| Crystal | Space group | System | Theory | Remark | Theoretical VBM–CBM gap [eV] | expt. |
|---|---|---|---|---|---|---|
| cubic perovskite calcium ruthenium trioxide | - | - | optB88-vdW | - | 0.0 | CaRuO3 (Pnma): band gap 0 eV (a metal, no gap) |
| Ba2Ir2Al7Ga | P2/m | - | PBEsol | - | 0.0 | - |
| selenious anhydride | P212121 | shear strain of +2.4% between the [100] and [001] directions | SCAN | - | 3.7 | - |
| In2Ga3Al2As7 | R3m | - | HSE06 | - | 1.0 | - |
| PtPd2Ga | P4/mmm | - | r2SCAN | - | 0.0 | - |
| CaPd6Bi | Amm2 | - | HSE06 | - | 0.0 | - |
| Nb10Mo | C2/m | at a pressure of 6 GPa | PBEsol | - | 0.0 | - |
| C14H18Br2N2Pd | P-1 | - | GLLB-SC | - | 3.8 | - |
| Sr2SnO2S2 | C2/m | - | r2SCAN | - | 2.9 | - |
| C5H5NO3S | P21/c | at a pressure of 3 GPa | HSE03 | - | 4.0 | - |
| BaAl2Ga2O7 | P63/m | at a pressure of 6 GPa | RS-DDH | - | 7.3 | - |
| Pb2Cd4Se3Te3 | Cm | at 3 GPa | GW (G0W0@r2SCAN) | - | 1.6 | - |
| TaW4ZrN6 | P-6m2 | - | WC | - | 0.0 | - |
| strontium metasilicate | Pm-3m | under biaxial strain of -1.5% in the (001) plane, other dimensions fixed | r2SCAN0 | - | 6.8 | - |
| Nb2C | P-3m1 | +1.2% shear strain between [1-100] and [11-20] | MS-PBEl | - | 0.0 | unstrained NbC0.5 (alloy, orthorhombic): band gap 0 eV (a metal, no gap) |
| chalcopyrite-type CuPN2 | - | ε_biax = +1.2% in the (001) plane | HSE06 | - | 3.4 | - |
| Sc4AuAg2Al | R-3m | - | r2SCAN+SOC | - | 0.0 | - |
| lanthanum orthotantalate | Pbca | - | HSE06 | - | 4.1 | - |
| dilithium disulfide | P63/mmc | ε_biax = +3% in the (0001) plane | HSE06 | - | 2.4 | - |
| C15H7Cl2N4O2 | P21/c | at a pressure of 1 GPa | HSE12s | - | 0.5 | - |
| X2-scandium monosilicate | - | under biaxial strain of +1.5% in the (001) plane, other dimensions fixed | DD-r2SCANH | - | 7.4 | - |
| A15 Nb3Si | Pm-3n | ε_biax = +2.4% in the (111) plane | HSE06 | - | 0.0 | unstrained Nb3Si (A15, Pm-3n): band gap 0 eV (a metal, no gap) |
| Hg2Ge2SeS | P21/m | - | r2SCAN | - | 0.0 | - |
| Pd5In | C2/m | - | HSE06 | - | 0.0 | - |
| Mn2Ag | I4/mmm | - | LDA | not the ground state | 0.0 | - |
| Ta2Se3 | P21/m | [100] axis strained by +1.5%, remaining dimensions unchanged | AM05 | - | 0.0 | - |
| CoRhAs2 | Pmc21 | - | LDA | - | 0.0 | - |
| Rb3VSeTe3 | R3m | on the lattice of Rb3NbSeTe3 | HSE06 | - | 1.6 | - |
| Hg5Se4Te | R3m | ε_biax = -3% in the (0001) plane | r2SCANh | - | 0.0 | - |
| 2H-tungsten(IV) telluride | P63/mmc | [11-20] axis strained by +1.5%, remaining dimensions unchanged | MN12-SX | - | 1.3 | WTe2 (1T' monolayer, Pmn21): band gap 0.06 eV (monolayer, film, doped, ARPES) |
| SrMg2P2O8 | R-3 | in the unit cell of SrMg2As2O8 | PBEsol | - | 4.8 | - |
| Zr4MoCo | I422 | in the unit cell of Zr4FeCo | PBEsol | - | 0.0 | - |